Computed values

* V3Te4 (space group C2/m): r²SCAN average volume per atom 24.5 Å3/atom [experimental value: volume 22.29 Å³/atom (diffraction)]
* C16H17CuNO4S (space group P-1): r2SCAN+rVV10 average volume per atom 9.7 Å3/atom
* Cu2CdSnTeS3 (space group I-42m), random substitutional alloy: r2SCAN+rVV10 average volume per atom 22.9 Å3/atom
* CuAlOSe (space group P4/nmm): r²SCAN average volume per atom 13.6 Å3/atom
* SrCoGa (space group P4/nmm): r2SCAN+rVV10 average volume per atom 22.5 Å3/atom
* Sr2RhZn (space group R3m): r2SCAN+rVV10 average volume per atom 31.9 Å3/atom
* YFe0.25V0.75O3 (space group Pnma), random substitutional alloy: r2SCAN+U average volume per atom 11.3 Å3/atom
* CrIrCl6 (space group C2): r2SCAN+U+rVV10 average volume per atom 22.1 Å3/atom
* Mg0.375Zn0.625Al2O4 (space group Fd-3m), random substitutional alloy: r²SCAN average volume per atom 9.4 Å3/atom
* Ba0.5Sr0.5Cu2O2 (space group I41/amd), random alloy: r²SCAN average volume per atom 15.5 Å3/atom
* Hf0.75Zr0.25Se3 (space group P21/m), random alloy: r2SCAN+rVV10 average volume per atom 23.7 Å3/atom
* Ba4PdAs (space group P2/m): r2SCAN+rVV10 average volume per atom 48.9 Å3/atom